First-principles data

Q: What does HISS give for tetragonal LaCoAs (I4₁md)?
A: The maximum local spin moment is 1.749 μ_B.

Task: estimate the hybrid DFT (HSE06) result for Li3TaS4 (P-43m).
Answer: unit-cell edge length a 6.088 angstrom, D_calc 2.428 g cm⁻³ and average nearest-neighbor distance 2.365 angstrom

Q: What does DFT-LDA give for tetragonal TaIrNiZn (I4̄m2)?
A: The heat of formation is -0.43 eV/atom.

Task: estimate the HISS result for tetragonal SmAg₂In (I4/mmm).
Answer: mean atomic volume 22.0 Å^3/atom
Experiment gives SmAg2In (Fm-3m) a volume of 21.45 Å³/atom (diffraction).

Q: What does DFT (r2SCAN) give for monoclinic Pb₂Si₃C₃ (Pm) (remark: without LO-TO splitting)?
A: The highest-frequency Γ mode without LO–TO splitting is 936 cm⁻¹.

Task: estimate the M06-SX result for rhombohedral Mg₂IrAl₃ (R3̄m).
Answer: calculated band gap 0.00 eV

Q: What does r²SCANh give for cubic double perovskite barium magnesium tungstate?
A: The calculated min. direct gap is 4.180 eV.

Task: estimate the DFT (PBEsol) result for cubic Be₃ZnTe₄ (P4̄3m).
Answer: mean atomic volume 23.4 Å^3/atom